1. α-ZrSi in Pnma: DFT (r2SCAN) net magnetic moment μ 0.0 μB per atom
2. Nd3N2Cl in P6_3/mmc: vdW-DF3-opt2 (remark: 4f moments left out) net magnetic moment μ 0.0 μB per atom
3. Li3ScMg4 intermetallic in Im-3m: DFT (r2SCAN) net magnetic moment μ 0.1 μB per atom
4. La4Ge2I3 in P-3m1: rev-vdW-DF2 net magnetic moment μ 0.0 μB per atom
5. LiCuIn2Te4 in I-4: DFT (r2SCAN) net magnetic moment μ 0.0 μB per atom
6. L11 PdAg in R-3m: DFT (r2SCAN) net magnetic moment μ 0.0 μB per atom
7. magnesium scandium oxide (MgSc2O4) in Pnma: DFT (r2SCAN) net magnetic moment μ 0.0 μB per atom
8. Pb4SeS3 in R-3m: r2SCAN+rVV10 net magnetic moment μ 0.0 μB per atom
9. MnPt3 intermetallic in I4/mmm: DFT (r2SCAN) net magnetic moment μ 0.0 μB per atom; vs observed: MnPt3 (Pm-3m): saturation moment per atom = 1.01 μB
10. β-BeO: DFT (r2SCAN) net magnetic moment μ 0.0 μB per atom
11. rhodium telluride (Rh3Te4) in C2/m: r2SCAN+rVV10 net magnetic moment μ 0.0 μB per atom
12. Ag2CdSnSeS3 in P1: HSE06+D3 net magnetic moment μ 0.0 μB per atom
13. β-Sr2GeN2: DFT (r2SCAN) net magnetic moment μ 0.0 μB per atom
14. NbTcAl intermetallic in Amm2: DFT (r2SCAN) (remark: the magnetic order is undecided) net magnetic moment μ 0.0 μB per atom
15. Ag5Ga intermetallic in C2/m: OFR2 net magnetic moment μ 0.0 μB per atom
16. MnGaSn in I4/mmm: DFT (r2SCAN) (remark: the magnetic order is undecided) net magnetic moment μ 0.0 μB per atom